Computed values

MgCu2O3 (Pmmn) was studied in DFT-PBE, where its density of states N(E) averaged over approximately E$_{F}$ ± 0.4 eV equals 0.357 states/eV per atom. Within DFT-PBE, FeNi (No. 221) (at 7.5 GPa) is found to have a net spin moment of 1.7 μ_B/atom. Measurements on Fe0.5Ni0.5 (alloy, Fm-3m) at ambient pressure find a saturation moment per atom of 1.69 μB (experimental value quoted from Swartzendruber et al.). Within LAK, zinc-blende AlAs (F-43m) (-1% biaxial strain in the (001) plane) (remark: without LO-TO splitting) is found to have a highest Γ-point phonon frequency of 369 cm-1. In the lab, unstrained AlAs (zinc blende, F-43m) shows a highest zone-centre phonon of 363 cm⁻¹ (Raman). B$_{2}$NP (No. 187) (at 1.5 GPa) was studied in r2SCAN+rVV10, where its volume per atom equals 13 Å^3/atom.